DFT results

TaS2 (tantalum disulphide) (space group R-3m), under uniaxial strain of +2% in the [0001] direction by r²SCAN+D3(BJ) → mean atomic volume 19.9 A^3/atom; vs lab value: unstrained TaS2 (Fmm2): volume = 35.06 Å³/atom (diffraction)
CuIrO4 (space group I4_1md) by PET-OMat-S (machine-learned potential) → mean atomic volume 10.6 A^3/atom
Pd6Si (space group P4/mmm), P = 4 GPa by HSE06 hybrid DFT → mean atomic volume 14.7 A^3/atom
B11 AuTi, under uniaxial strain of +0.8% in the [001] direction by DFT (PBEsol) → mean atomic volume 16.4 A^3/atom; vs lab value: unstrained AuTi (Pm-3m): volume = 17.23 Å³/atom (diffraction)
PdAuSc (space group P4/mmm) by optB88-vdW → mean atomic volume 17.8 A^3/atom
Zn5Hg3S6Te2 (space group P3m1) by r²SCAN+rVV10+SOC → mean atomic volume 23.6 A^3/atom
AlScHf (space group P6_3/mmc) by DFT-LDA → mean atomic volume 19.2 A^3/atom
MgCd4S4Te (space group R3m) by HISS → mean atomic volume 26.3 A^3/atom